DFT results

When ZnSc2SnN4 in I-4 is calculated with r2SCAN meta-GGA, the V/N is 14.0 A^3/atom.

When TiRh$_2$Al$_3$ in P4/mmm, tetragonal is calculated with r2SCAN+rVV10, the V/N is 14.1 A^3/atom.

We ran SCAN+rVV10 on ZrAgAl$_2$ in P4/mmm, tetragonal and found that its V/N is 17.3 A^3/atom.

We ran HISS on ScTa$_3$Nb$_4$ in P4/mmm, tetragonal and found that its V/N is 18.5 A^3/atom.

When CrB$_4$ in Immm, orthorhombic (-1.6% biaxial strain in the (001) plane) is calculated with HSE06 hybrid DFT, the V/N is 7.0 A^3/atom. Measurements on unstrained CrB4 (Immm) find a volume of 7.45 Å³/atom (diffraction).

We ran r2SCAN meta-GGA on LuZnPO in R-3m (-1.6% uniaxial strain along [1-100]) and found that its V/N is 15.6 A^3/atom.

We ran PET-MAD-S 1.6 (machine-learned potential) on Mg3ZnO4 in Cmmm (at 2 GPa) and found that its V/N is 9.3 A^3/atom.

When WC-type ZrSe in P-6m2 is calculated with r2SCAN+D3(BJ)-ATM, the V/N is 19.9 A^3/atom.

When CdMgZnTe$_3$ in Cc, monoclinic is calculated with r2SCAN meta-GGA, the V/N is 32.4 A^3/atom.

We ran r2SCAN meta-GGA on CuPt in P4/nmm, tetragonal and found that its V/N is 13.4 A^3/atom.

When Cd3SeTe2 in Immm is calculated with DFT (PBEsol), the V/N is 25.4 A^3/atom.

When MgAgSe$_2$O$_6$ in C2/m, monoclinic is calculated with HSE06 hybrid DFT, the V/N is 15.0 A^3/atom.

When Ba$_2$HfS$_2$Te$_2$ in I4/mmm, tetragonal is calculated with r2SCAN meta-GGA, the V/N is 31.4 A^3/atom.

We ran BEEF-vdW on TiTa$_2$Si$_6$ in C222, orthorhombic and found that its V/N is 14.4 A^3/atom.

We ran SevenNet-l3i5 (machine-learned potential) on ZnAl$_2$Se$_4$ in P-42m, tetragonal (-0.75% uniaxial strain along [110]) and found that its V/N is 24.5 A^3/atom. In the lab, unstrained ZnAl2Se4 (I-4) shows a volume of 23.58 Å³/atom (diffraction).

When NbVNi$_2$ in Imma, orthorhombic is calculated with r2SCAN+rVV10, the V/N is 13.0 A^3/atom.

We ran DFT (PBEsol) on HfZr$_2$NbN$_4$ in Pmmm, orthorhombic and found that its V/N is 11.4 A^3/atom.

When BaTeSe$_2$ in P4mm, tetragonal (-1% biaxial strain in the (001) plane) is calculated with WC, the V/N is 30.4 A^3/atom.

We ran DFT-LDA on MnCoNiIn in F-43m, cubic and found that its V/N is 12.6 A^3/atom.

We ran r2SCAN meta-GGA on Sc2Mn2CoNi3 in Fmmm and found that its V/N is 13.8 A^3/atom.

We ran HSE06 hybrid DFT on Co4Al3Si in Im-3m (remark: doubtful) and found that its V/N is 11.1 A^3/atom.

We ran HSE06 hybrid DFT on InGa5Sb6 in R3 (-1% biaxial strain in the (0001) plane) and found that its V/N is 29.3 A^3/atom.

We ran rVV10 on Lu$_2$IClBr$_4$ in P1, triclinic and found that its V/N is 34.1 A^3/atom.

When RbYIn2F6 in R3 (at 1.5 GPa) is calculated with DFT (PBEsol), the V/N is 18.9 A^3/atom.

We ran HSE06 hybrid DFT on Sb$_3$AlN$_3$As in Pm, monoclinic and found that its V/N is 19.0 A^3/atom.

When RuSn$_2$ in I4/mcm, tetragonal (-1.6% biaxial strain in the (100) plane) is calculated with PET-OMat-S (machine-learned potential), the V/N is 19.7 A^3/atom. Measurements on unstrained RuSn2 (I4/mcm) find a volume of 19.37 Å³/atom (diffraction).

We ran rev-vdW-DF2 on InAl$_3$AsBi$_3$ in R3m, rhombohedral and found that its V/N is 32.2 A^3/atom.

When SrAs$_2$Se$_3$S in P1, triclinic is calculated with DFT (PBEsol), the V/N is 27.3 A^3/atom.

When BaPt$_3$Ga$_2$ in P6/mmm, hexagonal is calculated with PET-OMat-S (machine-learned potential), the V/N is 19.7 A^3/atom.

When 2H-SnS$_2$ is calculated with r2SCAN+rVV10, the V/N is 23.0 A^3/atom.

We ran DFT (PBEsol) on Sc$_3$AlN$_4$ in I4/mmm, tetragonal (at 5 GPa) and found that its V/N is 10.4 A^3/atom.

When In2Al2AsBi3 in R3m is calculated with r2SCAN meta-GGA, the V/N is 32.7 A^3/atom.